First-principles data

- ScPd2Sb [P63/mmc]: DFT-HSE06 density of states within about 0.4 eV of the Fermi level 0.450 states/eV per atom, energy relative to the Fm-3m structure 67.12 meV/atom
- tetragonal Rb₂CuAuCl₂Br₄ [I4/mmm, #139]: SevenNet-l3i5 (machine-learned potential) volume 31.7 Å³/atom
- monoclinic Li₇Mg₅Ni₄Ag₂ [Cm, #8], (001) in-plane biaxial strain of -0.5%: HSEsol theoretical band gap 0.00 eV
- tetragonal FeIr₄Cd₃ [P4/mmm, #123]: r2SCAN-L magnetic moment 0.54 μB/atom
- β-cristobalite-type GeO2 [I-42d]: HSE06+BSE binding energy of the lowest direct exciton 1.325 eV, energy of the lowest bright exciton 4.644 eV, refractive index at 589 nm with excitons 1.693 [experiment: GeO2 (quartz, P3121): refractive index = 1.735]
- alpha-Ga2O3 [R-3c], -2.4% biaxial strain in the (10-10) plane: DFT-HSE06 electron effective mass 0.27 m_e [experiment: Ga2O3 (alpha (corundum, rhombohedral), R-3c): electron mass = 0.316 m_e (film, along c, infrared ellipsometry)]
- CrPt [P4/mmm], -3% uniaxial strain along [001], other dimensions held: mBEEF density of states within about 0.4 eV of the Fermi level 0.965 states/eV per atom, largest spin moment on one atom 2.760 μB, energy relative to the unstrained cell 15.77 meV/atom, uniaxial stress, positive in tension -12.38 GPa [experiment: unstrained CrPt (CuAu (L1_0) type, P4/mmm): ordered moment = 2.24 μB (for Cr, 298 K, neutron diffraction)]
- orthorhombic C₅H₅BrClN [Pca2₁, #29], at a pressure of 0.5 GPa: r2SCAN+D3(BJ) theoretical band gap 3.10 eV
- HgMg6Te7 [I-4m2]: MACE-MPA-0 (machine-learned potential) elastic constant C44 16.80 GPa, Poisson's ratio (Hill average) 0.340, longitudinal speed of sound in a polycrystal 3.457 km/s, transverse speed of sound in a polycrystal 1.704 km/s, elastic Debye temperature 174.4 K
- tetragonal LaMnNP [P4/nmm, #129], (001) plane strained biaxially by +3%, remaining dimensions unchanged: DFT (LDA) density of states within about 0.2 eV of the Fermi level 0.559 states/eV per atom, spin polarisation near the Fermi level 3.78 %, largest spin moment on one atom 0.376 μB
- rhombohedral Zn₂SbTi₃O₈ [R3̄m, #166]: DFT-PBEsol lowest optical phonon at the zone centre (negative if imaginary) 52.94 cm⁻¹
- orthorhombic Ca₂ZnTe₃ [Immm, #71]: DFT-PBEsol density 5.111 g/cm³, mean distance to the nearest neighbour 2.968 Å, lattice constant a 4.268 Å, lattice constant b 6.206 Å, lattice constant c 12.96 Å, mean distance from the Zn site to its 6 nearest neighbours 2.950 Å